DFT results

According to PBEsol, ordered CdS$_{0.2}$Te$_{0.8}$ [Cm, #8] has a volume of 32.2 Å³ per atom. At the r²SCAN level, LaFe$_2$AsN [Cmcm, #63] (remark: doubtful: a missing or small moment may come from starting with too little spin, or none) shows a volume of 14.3 Å³ per atom. At the r²SCAN level, BaMnCoP$_2$ [I$\bar{4}$m2, #119] shows a volume of 17.9 Å³ per atom. According to MACE-MPA-0 (machine-learned potential), In$_2$SnGeO$_7$ [Cm, #8] has a volume of 14.3 Å³ per atom. At the rVV10 level, CoPtSe$_4$ [P1, #1] shows a volume of 20.2 Å³ per atom. According to r²SCAN, Au4Ag3Sn2 [C2/m] has a volume of 18.8 Å³ per atom. At the PET-OMat-S (machine-learned potential) level, ZrNi$_2$Si$_2$ [Fmmm, #69] shows a volume of 13.8 Å³ per atom. When ZrNi2Si2 (I4/mmm) is measured, the volume is 13.61 Å³/atom (diffraction). At the PET-OMat-S (machine-learned potential) level, BaSrLa$_2$N$_2$Se$_2$ [Pc, #7] shows a volume of 29.2 Å³ per atom. According to PBEsol, Sr$_2$Mn$_4$Si$_3$Ge [Amm2, #38] has a volume of 17.2 Å³ per atom. At the MACE-MPA-0 (machine-learned potential) level, HfTaGe [I4/mmm, #139] shows a volume of 18.4 Å³ per atom. At the r²SCAN level, In$_5$GaP$_4$Sb$_2$ [Cm, #8] shows a volume of 27.6 Å³ per atom. At the r²SCAN level, Zn2Ga3AlIn2 [C2/m] shows a volume of 18.8 Å³ per atom. At the PBEsol level, Sr2Ag4Te3S [Amm2] (remark: doubtful: it relaxed to a cell whose proportions differ from the given one's by over 8%) shows a volume of 25.2 Å³ per atom. According to HSE06, CsInF$_3$ [R$\bar{3}$, #148] has a volume of 21.4 Å³ per atom. At the PET-MAD-S 1.6 (machine-learned potential) level, Sc$_4$CS$_3$ [Cmmm, #65] shows a volume of 16.6 Å³ per atom. According to PBEsol, LuSc$_5$Hf$_2$N$_8$ [Immm, #71] has a volume of 11.4 Å³ per atom. According to PBEsol, Rb$_4$CaCdSn$_2$ [C2/m, #12] has a volume of 43.8 Å³ per atom. According to PET-MAD-S 1.6 (machine-learned potential), CaAl$_2$Po$_4$ [I422, #97] has a volume of 34.5 Å³ per atom. According to SevenNet-0 (machine-learned potential), TbCuGe [P6$_3$mc, #186] has a volume of 19.2 Å³ per atom. At the MACE-MPA-0+D3(BJ) (machine-learned potential) level, Ba$_2$Ag$_2$S$_2$Se [C2/m, #12] shows a volume of 28.1 Å³ per atom. According to SevenNet-l3i5 (machine-learned potential), Cs3K2NaAs2 [C2/m] has a volume of 47.8 Å³ per atom. According to LDA, NbCoTe2 [P3m1] has a volume of 22.2 Å³ per atom. As measured, NbCoTe2 (Cmce) has a volume of 22.05 Å³/atom (diffraction). According to PBEsol, Nb2Mn3Si [P63/mmc] has a volume of 13.0 Å³ per atom. According to PBEsol, Y$_8$Ag$_2$Ga [C2/m, #12] has a volume of 26.6 Å³ per atom. At the HSE06 level, ordered MgSe$_{0.8}$Te$_{0.2}$ [I4/m, #87] shows a volume of 21.5 Å³ per atom. At the r²SCAN level, Mg$_2$Zn$_3$STe$_4$ [R3m, #160] shows a volume of 28.3 Å³ per atom. According to PBEsol, AgCu$_2$ [I4/mmm, #139] has a volume of 13.3 Å³ per atom. At the SevenNet-l3i5 (machine-learned potential) level, Hf2Zr4AgAu [P4/mmm] shows a volume of 21.6 Å³ per atom. According to r²SCAN, In$_4$HgTe$_3$ [P2/c, #13] has a volume of 30.1 Å³ per atom. According to BEEF-vdW, γ-H$_4$NI has a volume of 15.3 Å³ per atom. At the PET-OMat-S+D3(BJ) (machine-learned potential) level, Bi3SbS2Se4 [Pm] shows a volume of 27.0 Å³ per atom. At the PET-OMat-S (machine-learned potential) level, Ag2CdGeTe4 [I-4] shows a volume of 33.3 Å³ per atom.